{"formula": "Ba2GeO4", "sg": "C2/m", "xc": "the learned potential PET-MAD, at its own relaxed structure and not DFT's", "MLIP-relaxed volume [A^3/atom]": 17.20, "MLFF-predicted E_form after MLFF relaxation [eV/atom]": -2.711, "energy relative to competing phases from a machine-learning potential at its own optimized geometries [meV/atom]": 27}
{"formula": "La2BN3", "sg": "Cmcm", "xc": "the learned potential PET-MAD, at its own relaxed structure and not DFT's", "MLIP-relaxed volume [A^3/atom]": 13.98, "MLFF-predicted E_form after MLFF relaxation [eV/atom]": -1.491, "energy relative to competing phases from a machine-learning potential at its own optimized geometries [meV/atom]": 95}
{"formula": "AlCrSe3", "sg": "Pnma", "xc": "the learned potential PET-OMATPES, at its own relaxed structure and not DFT's", "MLIP-relaxed volume [A^3/atom]": 23.93, "MLFF-predicted E_form after MLFF relaxation [eV/atom]": -1.006, "energy relative to competing phases from a machine-learning potential at its own optimized geometries [meV/atom]": -42}
{"formula": "InMoO3", "sg": "#2", "xc": "the learned potential PET-MAD, at its own relaxed structure and not DFT's", "MLIP-relaxed volume [A^3/atom]": 11.97, "MLFF-predicted E_form after MLFF relaxation [eV/atom]": -1.667, "energy relative to competing phases from a machine-learning potential at its own optimized geometries [meV/atom]": 218}
{"formula": "Ti5Si2S", "sg": "#62", "xc": "the learned potential PET-MAD, at its own relaxed structure and not DFT's", "MLIP-relaxed volume [A^3/atom]": 15.17, "MLFF-predicted E_form after MLFF relaxation [eV/atom]": -0.989, "energy relative to competing phases from a machine-learning potential at its own optimized geometries [meV/atom]": -2}
{"formula": "Sc3Si5", "sg": "#189", "xc": "the learned potential PET-MAD, at its own relaxed structure and not DFT's", "MLIP-relaxed volume [A^3/atom]": 16.81, "MLFF-predicted E_form after MLFF relaxation [eV/atom]": -0.639, "energy relative to competing phases from a machine-learning potential at its own optimized geometries [meV/atom]": 17, "measured": "Sc3Si5 (AlB2 type, P6/mmm): formation enthalpy = -569 kJ/mol (298 K)"}
{"formula": "GaTa3N6", "sg": "#62", "xc": "the learned potential PET-MAD, at its own relaxed structure and not DFT's", "MLIP-relaxed volume [A^3/atom]": 11.68, "MLFF-predicted E_form after MLFF relaxation [eV/atom]": -1.021, "energy relative to competing phases from a machine-learning potential at its own optimized geometries [meV/atom]": 123}
{"formula": "MgMoN2", "sg": "P63/mmc", "xc": "the learned potential PET-MAD, at its own relaxed structure and not DFT's", "MLIP-relaxed volume [A^3/atom]": 9.62, "MLFF-predicted E_form after MLFF relaxation [eV/atom]": -1.071, "energy relative to competing phases from a machine-learning potential at its own optimized geometries [meV/atom]": -238, "measured": "volume = 9.68 Å³/atom (298 K, diffraction)"}
{"formula": "Zn3B4Sb5", "sg": "#1", "xc": "the learned potential PET-MAD, at its own relaxed structure and not DFT's", "MLIP-relaxed volume [A^3/atom]": 19.84, "MLFF-predicted E_form after MLFF relaxation [eV/atom]": 0.039, "energy relative to competing phases from a machine-learning potential at its own optimized geometries [meV/atom]": 102}
{"formula": "LaBiZnO4", "sg": "#14", "xc": "the learned potential PET-MAD, at its own relaxed structure and not DFT's", "MLIP-relaxed volume [A^3/atom]": 14.72, "MLFF-predicted E_form after MLFF relaxation [eV/atom]": -2.224, "energy relative to competing phases from a machine-learning potential at its own optimized geometries [meV/atom]": 69}
{"formula": "anatase-type ZrO2", "xc": "the learned potential PET-MAD, at its own relaxed structure and not DFT's", "MLIP-relaxed volume [A^3/atom]": 14.37, "MLFF-predicted E_form after MLFF relaxation [eV/atom]": -3.694, "energy relative to competing phases from a machine-learning potential at its own optimized geometries [meV/atom]": 62, "measured": "ZrO2 (P21/c): volume = 11.74 Å³/atom (diffraction); ZrO2 (monoclinic, P21/c): formation enthalpy = -1094.8 kJ/mol (298 K)"}
{"formula": "Sc7Ge3", "sg": "#186", "xc": "the learned potential PET-MAD, at its own relaxed structure and not DFT's", "MLIP-relaxed volume [A^3/atom]": 21.65, "MLFF-predicted E_form after MLFF relaxation [eV/atom]": -0.708, "energy relative to competing phases from a machine-learning potential at its own optimized geometries [meV/atom]": 44}
{"formula": "SrCu5F4", "sg": "Cm", "xc": "the learned potential PET-MAD, at its own relaxed structure and not DFT's", "MLIP-relaxed volume [A^3/atom]": 13.14, "MLFF-predicted E_form after MLFF relaxation [eV/atom]": -1.658, "energy relative to competing phases from a machine-learning potential at its own optimized geometries [meV/atom]": 132}
{"formula": "Ca4Al4C7", "sg": "#10", "xc": "the learned potential PET-MAD, at its own relaxed structure and not DFT's", "MLIP-relaxed volume [A^3/atom]": 14.03, "MLFF-predicted E_form after MLFF relaxation [eV/atom]": -0.254, "energy relative to competing phases from a machine-learning potential at its own optimized geometries [meV/atom]": 62}
{"formula": "BaNi2Al", "sg": "#67", "xc": "the learned potential PET-OMat, at its own relaxed structure and not DFT's", "MLIP-relaxed volume [A^3/atom]": 25.27, "MLFF-predicted E_form after MLFF relaxation [eV/atom]": -0.343, "energy relative to competing phases from a machine-learning potential at its own optimized geometries [meV/atom]": 50}
{"formula": "Mo3C", "sg": "#63", "xc": "the learned potential PET-MAD, at its own relaxed structure and not DFT's", "MLIP-relaxed volume [A^3/atom]": 12.92, "MLFF-predicted E_form after MLFF relaxation [eV/atom]": 0.149, "energy relative to competing phases from a machine-learning potential at its own optimized geometries [meV/atom]": 243}
{"formula": "YSi2", "sg": "P6/mmm", "xc": "the learned potential PET-MAD, at its own relaxed structure and not DFT's", "MLIP-relaxed volume [A^3/atom]": 19.19, "MLFF-predicted E_form after MLFF relaxation [eV/atom]": -0.559, "energy relative to competing phases from a machine-learning potential at its own optimized geometries [meV/atom]": 86, "measured": "volume = 17.71 Å³/atom (diffraction)"}
{"formula": "Ta3N", "sg": "#182", "xc": "the learned potential PET-MAD, at its own relaxed structure and not DFT's", "MLIP-relaxed volume [A^3/atom]": 14.71, "MLFF-predicted E_form after MLFF relaxation [eV/atom]": -0.744, "energy relative to competing phases from a machine-learning potential at its own optimized geometries [meV/atom]": 28}
{"formula": "Pt2Sn", "sg": "#194", "xc": "the learned potential PET-MAD, at its own relaxed structure and not DFT's", "MLIP-relaxed volume [A^3/atom]": 17.03, "MLFF-predicted E_form after MLFF relaxation [eV/atom]": -0.384, "energy relative to competing phases from a machine-learning potential at its own optimized geometries [meV/atom]": 77}
{"formula": "Y2Te3", "sg": "#167", "xc": "the learned potential PET-MAD, at its own relaxed structure and not DFT's", "MLIP-relaxed volume [A^3/atom]": 35.97, "MLFF-predicted E_form after MLFF relaxation [eV/atom]": -1.684, "energy relative to competing phases from a machine-learning potential at its own optimized geometries [meV/atom]": 35}
{"formula": "InGe3N5", "sg": "#11", "xc": "the learned potential PET-MAD, at its own relaxed structure and not DFT's", "MLIP-relaxed volume [A^3/atom]": 13.94, "MLFF-predicted E_form after MLFF relaxation [eV/atom]": -0.020, "energy relative to competing phases from a machine-learning potential at its own optimized geometries [meV/atom]": 123}
{"formula": "RhZn3", "sg": "#194", "xc": "the learned potential PET-MAD, at its own relaxed structure and not DFT's", "MLIP-relaxed volume [A^3/atom]": 14.86, "MLFF-predicted E_form after MLFF relaxation [eV/atom]": -0.301, "energy relative to competing phases from a machine-learning potential at its own optimized geometries [meV/atom]": 99}
{"formula": "FeGa", "sg": "#221", "xc": "the learned potential PET-OMATPES, at its own relaxed structure and not DFT's", "MLIP-relaxed volume [A^3/atom]": 12.62, "MLFF-predicted E_form after MLFF relaxation [eV/atom]": 0.092, "energy relative to competing phases from a machine-learning potential at its own optimized geometries [meV/atom]": 212, "measured": "FeGa (R-3m): volume = 13.33 Å³/atom (diffraction)"}
{"formula": "YCuS2", "sg": "P4/nmm", "xc": "the learned potential PET-MAD, at its own relaxed structure and not DFT's", "MLIP-relaxed volume [A^3/atom]": 20.95, "MLFF-predicted E_form after MLFF relaxation [eV/atom]": -1.499, "energy relative to competing phases from a machine-learning potential at its own optimized geometries [meV/atom]": 115, "measured": "YCuS2 (Pnma): volume = 21.06 Å³/atom (diffraction)"}
{"formula": "InSi3N5", "sg": "P21/m", "xc": "the learned potential PET-MAD, at its own relaxed structure and not DFT's", "MLIP-relaxed volume [A^3/atom]": 11.88, "MLFF-predicted E_form after MLFF relaxation [eV/atom]": -0.853, "energy relative to competing phases from a machine-learning potential at its own optimized geometries [meV/atom]": 156}
{"formula": "Zn3Ge3N2", "sg": "#1", "xc": "the learned potential PET-MAD, at its own relaxed structure and not DFT's", "MLIP-relaxed volume [A^3/atom]": 14.93, "MLFF-predicted E_form after MLFF relaxation [eV/atom]": -0.039, "energy relative to competing phases from a machine-learning potential at its own optimized geometries [meV/atom]": 134}
{"formula": "ScAlSiO5", "sg": "Pnma", "xc": "the learned potential PET-MAD, at its own relaxed structure and not DFT's", "MLIP-relaxed volume [A^3/atom]": 11.97, "MLFF-predicted E_form after MLFF relaxation [eV/atom]": -3.352, "energy relative to competing phases from a machine-learning potential at its own optimized geometries [meV/atom]": 53}
{"formula": "NiGe", "sg": "#194", "xc": "the learned potential PET-OMATPES, at its own relaxed structure and not DFT's", "MLIP-relaxed volume [A^3/atom]": 13.54, "MLFF-predicted E_form after MLFF relaxation [eV/atom]": -0.172, "energy relative to competing phases from a machine-learning potential at its own optimized geometries [meV/atom]": 83, "measured": "NiGe (Pnma): volume = 13.40 Å³/atom (diffraction)"}
{"formula": "UO3", "sg": "#19", "xc": "the learned potential PET-OMATPES, at its own relaxed structure and not DFT's", "MLIP-relaxed volume [A^3/atom]": 13.29, "MLFF-predicted E_form after MLFF relaxation [eV/atom]": -3.244, "energy relative to competing phases from a machine-learning potential at its own optimized geometries [meV/atom]": 23, "measured": "UO3 (Pm-3m): volume = 17.82 Å³/atom (diffraction); UO3 (orthorhombic): formation enthalpy = -1263.6 kJ/mol, or -3.2741 eV/atom"}
{"formula": "Zn3As2", "sg": "#194", "xc": "the learned potential PET-MAD, at its own relaxed structure and not DFT's", "MLIP-relaxed volume [A^3/atom]": 20.61, "MLFF-predicted E_form after MLFF relaxation [eV/atom]": -0.186, "energy relative to competing phases from a machine-learning potential at its own optimized geometries [meV/atom]": 44, "measured": "Zn3As2 (I41/acd): formation enthalpy = -136.4 kJ/mol (emf of a molten-salt cell); Zn3As2 (Pn-3m): volume = 19.61 Å³/atom (diffraction)"}
{"formula": "Sr2MgSO6", "sg": "#1", "xc": "the learned potential PET-MAD, at its own relaxed structure and not DFT's", "MLIP-relaxed volume [A^3/atom]": 15.19, "MLFF-predicted E_form after MLFF relaxation [eV/atom]": -2.518, "energy relative to competing phases from a machine-learning potential at its own optimized geometries [meV/atom]": 137}